Simulation summary

We ran DFT-HSE06 on double perovskite NbLuBa2O6 and found that its calculated band gap is 4.59 eV.

We ran r2SCAN+rVV10 on gallium indium nitride (Ga5In3N8) (space group P3m1) and found that its volume is 12.8 Å³/atom.

When titanium cobalt silicide (TiCoSi) (space group P-62m) is calculated with DFT-r2SCAN, the density of states within about 0.2 eV of the Fermi level is 0.647 states/eV per atom.

We ran GLLB-SC on MgZnO2 (space group R3m) (+2% biaxial strain in the (0001) plane) (remark: doubtful) and found that its hole mass (harmonic mean over directions) is 0.875 m_e.

We ran DFT-HSE06 on intermetallic IrRh2 (space group P-3m1) and found that its calculated band gap is 0.00 eV.

We ran DFT-r2SCAN on intermetallic TaZr2Mn (space group Immm) (remark: without LO-TO splitting) and found that its highest zone-center phonon frequency is 259 cm-1.

We ran WC on LaLiSTe (space group R-3m) (+1.5% biaxial strain in the (10-10) plane) and found that its calculated smallest direct gap is 2.333 eV.

When cesium calcium cadmium sulfide (Cs2CaCd2S4) (space group C2/m) is calculated with r2SCAN+SOC, the calculated band gap is 2.45 eV.

When intermetallic AgAl7 (space group P4/mmm) is calculated with TPSS, the volume is 16.3 Å³/atom.

When unstrained GeO2 (rutile, P42/mnm) is measured, the band gap is 4.68 eV. When germanium dioxide (space group Pna21) (+1% uniaxial strain along [100], other dimensions held) is calculated with DFT-HSE06, the calculated smallest direct gap is 5.771 eV, the energy relative to the unstrained cell is 0.249 meV/atom and the uniaxial stress, positive in tension is 0.533 GPa.

When Cd2SnPbGe2P2As2 (space group P1) (-0.8% biaxial strain in the (100) plane) is calculated with MACE-MPA-0 (machine-learned potential), the energy relative to the unstrained cell is 0.523 meV/atom and the mean in-plane stress, positive in tension is -0.426 GPa.

When barium tin tungsten oxide (BaSnWO6) (space group P312) is calculated with DFT-PBEsol, the lowest optical phonon at the zone centre (negative if imaginary) is 75.63 cm⁻¹, the mean electronic relative permittivity is 4.161, the long-wavelength refractive index (mean over directions) is 2.040 and the birefringence (extraordinary less ordinary index) is -0.286.

When TaNb4C2N3 (space group P-6m2) is calculated with DFT-HSE06, the volume is 10.9 Å³/atom.

We ran DD-RSH-CAM+SOC on HgLi2SiS2Se2 (space group C2) and found that its calculated smallest direct gap is 3.031 eV.

When BaPdP (space group P63/mmc) is calculated with PET-MAD-S 1.6 (machine-learned potential), the formation energy is -1.10 eV/atom.

We ran DFT-HSE06 on ScPdCoIn (space group F-43m) and found that its net magnetic moment is 0.34 μB/atom.

When intermetallic Ba6Sr2MgCa3 (space group Imm2) is calculated with SOGGA, the formation energy is 0.03 eV/atom.

When Ga2AlN3 (alloy, P63mc) is measured, the band gap is 4.09 eV (film, photoluminescence peak). We ran DFT-HSE06 on gallium aluminum nitride (Ga2AlN3) (space group Imm2) and found that its calculated band gap is 3.77 eV.

When intermetallic VFe3 (space group Pm-3m) (+0.5% uniaxial strain along [111]) is calculated with DFT-r2SCAN (remark: doubtful), the lowest optical phonon at the zone centre (negative if imaginary) is 177.9 cm⁻¹.

We ran DFT-PBEsol on Al3PAsSb (space group C222) (-3% uniaxial strain along [010]) and found that its calculated smallest direct gap is 1.105 eV.

We ran DFT-PBEsol on Ba2PdO4 (space group Cmmm) and found that its bulk modulus is 86 GPa.

When intermetallic CoGa (space group P213) is calculated with DFT-r2SCAN, the lowest optical phonon at the zone centre (negative if imaginary) is -333.0 cm⁻¹.

When intermetallic HfAu2Zn (space group Fm-3m) is calculated with DFT-HSE06, the volume is 17.6 Å³/atom.

We ran DFT-PBEsol on Zn4Mg2SeS4Te (space group P3) and found that its bulk modulus is 63 GPa.